Simulation summary

| compound | space group | experiment | method | remark | result |
|---|---|---|---|---|---|
| SnPb2MgS4 | C2/m, monoclinic | - | r2SCAN | - | electron effective mass m* 0.27 mₑ |
| SnCu3 | P6_3/mmc, hexagonal | SnCu3 (ε): formation enthalpy -31 kJ/mol (298 K) | LAK | doubtful: it includes the strain energy of another functional's geometry | enthalpy of formation 0.08 eV per atom |
| InNbO4 | P21212 | InNbO4 (P2/c): volume 11.96 Å³/atom (diffraction) | PBEsol | - | average volume per atom 12.1 Å3/atom |
| Cu2GeSSe2 | Cmc2_1, orthorhombic | - | r2SCAN | - | median optical excitation energy 2.936 eV |